Q: What does r2SCAN meta-GGA give for Cu5Mn4F18 in C2?
A: The computed bandgap is 0.2 eV.

In the lab, O3SiSr (C2/c) shows a volume of 14.87 Å³/atom (293 K, diffraction).
Task: estimate the r2SCAN meta-GGA result for O3SiSr in P-1.
Answer: V/N 14 Å³ per atom

Task: estimate the r2SCAN meta-GGA result for Al3CuPt2Zr3 in P-62m.
Answer: V/N 17 Å³ per atom

Task: estimate the r2SCAN+U result for Ba2CoO6Ta in C2/m (element: Co).
Answer: principal component of the electric field gradient at the cobalt nucleus 13.46 10²¹ V/m², ηQ(Co) 0.03, CQ(⁵⁹Co) 136.65 MHz and highest ⁵⁹Co NQR frequency 29.28 MHz